Simulation summary

With MGGAC, we obtain for InB3N4 (space group Pm) a mean electron effective mass of 0.32 electron masses.
Calculations on EuAgSF (space group No. 129) with SevenNet-0 (machine-learned potential) yield a formation energy of -1.98 eV per atom.
With DFT-r2SCAN, we obtain for ordered In₀.₆Al₀.₄As (space group No. 44) a volume of 26.0 Å³ per atom.
Calculations on Zr₂Hf₃Ir (space group No. 166) (on the lattice of Zr2Ti3Ir) with DFT-PBEsol yield a density of states within about 0.2 eV of the Fermi level of 0.767 states/eV per atom, a Drude plasma energy (mean over directions) of 3.796 eV, a Drude plasma energy (in the basal plane) of 3.477 eV, a Drude plasma energy (along c) of 4.365 eV, a resistivity times mean free path, ρλ (mean over directions) of 14.78 10⁻¹⁶ Ω m² and a resistivity times mean free path, ρλ (in the basal plane) of 16.92 10⁻¹⁶ Ω m².
Calculations on Pd2AuCu (space group P4/mmm) with DFT-PBEsol yield a volume of 14.4 Å³ per atom.
Calculations on NbCuCo₄ (space group No. 216) with DFT-PBEsol yield a formation energy of -0.07 eV per atom.
Calculations on Ga7NP6 (space group I-4m2) with DFT-r2SCAN yield a lowest optical phonon at the zone centre (negative if imaginary) of 64.10 cm⁻¹.
Calculations on CdZnSSe (space group No. 115) (on the lattice of MgZnSSe) with DFT-HSE06 yield a calculated smallest direct gap of 2.256 eV. In the lab, Cd0.5Zn0.5S0.5Se0.5 (wurtzite, P63mc) shows a band gap of 2.43 eV (film, 300 K, optical transmission).
With MACE-MPA-0 (machine-learned potential), we obtain for Ge7Si (space group Cm) a lowest optical phonon at the zone centre (negative if imaginary) of 71.38 cm⁻¹.
With DFT-r2SCAN, we obtain for Mg₂CdZnTe₄ (space group No. 38) a hole mass (harmonic mean over directions) of 0.395 m_e.
With DFT-HSE06, we obtain for BeZnPb₂Sb₃P (space group No. 1) a density of states within about 0.2 eV of the Fermi level of 0.044 states/eV per atom.
With DFT-r2SCAN, we obtain for BaSr₂Zn (space group No. 99) a density of states within about 0.2 eV of the Fermi level of 1.040 states/eV per atom, a Drude plasma energy (mean over directions) of 2.922 eV, a Drude plasma energy (in the basal plane) of 2.816 eV, a Drude plasma energy (along c) of 3.123 eV, a resistivity times mean free path, ρλ (mean over directions) of 23.56 10⁻¹⁶ Ω m² and a resistivity times mean free path, ρλ (in the basal plane) of 23.38 10⁻¹⁶ Ω m².